Simulation summary

| crystal | space group | system | theory | V/N [Å³/atom] | experimental value |
|---|---|---|---|---|---|
| Co2B | I4/mcm | - | HSE06 | 8.7 | volume = 8.85 Å³/atom (diffraction) |
| CoRhFeSi | #216 | +2% uniaxial strain along [001] | PBEsol | 11.7 | - |